| Crystal | Space group | System | experiment | Method | Remark | Result |
|---|---|---|---|---|---|---|
| CdHgPCl | P3m1 | - | - | AM05 | - | average volume per atom 28 Å3/atom |
| Mg2AsI | R3m | +3% uniaxial strain along [11-20] | - | MACE-MPA-0 (machine-learned potential) | - | elastic strain energy 3.560 meV per atom; uniaxial stress σ (positive in tension) 1.173 GPa |
| ordered In0.5Ga1.5O3 | Cm | - | In0.5Ga1.5O3 (alloy, monoclinic beta-Ga2O3 type (dominant), C2/m): band gap 4.55 eV (film) | PBEsol | - | computed bandgap 1.8 eV |
| FeCoB2 | Amm2 | +3% shear strain between [001] and [100] | - | PBE | - | magnetization M 0.2 μB per atom |
| V12AlSn3 | Pmmm | at 10 GPa | - | r2SCAN | - | average volume per atom 14 Å3/atom |
| intermetallic NbMo | Pm-3m | - | - | AM05 | without LO-TO splitting | maximum zone-center phonon frequency (no LO-TO splitting) 262 cm^-1 |
| K2MgFeF6 | C2/m | - | - | HSE06 | - | computed bandgap 3.9 eV |
| Hf2Zr2CN3 | R3m | +1% uniaxial strain parallel to [0001] | - | PBEsol | - | avg. transverse strain εT -0.265 % |